Computed values

compound; space group; case; functional; remark; result; observed
GaLa₂O₂; I4/mmm; -; MACE-MPA-0 (machine-learned potential); -; "elastic constant C44 14.23 GPa; Poisson's ratio (Hill average) 0.290; longitudinal speed of sound in a polycrystal 3.814 km/s; transverse speed of sound in a polycrystal 2.073 km/s; elastic Debye temperature 243.2 K"; -
AsGa₂In₃P₄; I4̄m2; 1.5 GPa; B1WC; -; calculated band gap 1.49 eV; -
Cd₅S₅SeSn; Pm; -; DFT-PBEsol; -; calculated band gap 0.00 eV; -
BaCs₂O₂; P1̄; -; MACE-MPA-0 (machine-learned potential); -; formation energy -1.63 eV per atom; -
AgFe2SbTe4; I-42m; -; SevenNet-l3i5 (machine-learned potential); "not the ground state; doubtful: it relaxed to a cell whose proportions differ from the given one's by over 8%"; lowest optical phonon at the zone centre (negative if imaginary) 29.95 cm⁻¹; -
C₃₀H₁₂O₄; P1̄; 2 GPa; DSH; -; calculated band gap 2.31 eV; C30H12O4 (P-1): optical gap = 2.2 eV (film, UV-vis absorption onset)
Al₂MnV; P4/mmm; -; PET-OMat-S (machine-learned potential); -; "shear modulus (Hill average) 77.13 GPa; Young's modulus (Hill average) 195.5 GPa; elastic constant C11 298.1 GPa; elastic constant C12 23.94 GPa; elastic constant C13 108.5 GPa; elastic constant C33 184.7 GPa"; -
In₄NP₂Sb; Pmm2; -; DFT-PBEsol; -; density of states within about 0.2 eV of the Fermi level 0.215 states/eV per atom; -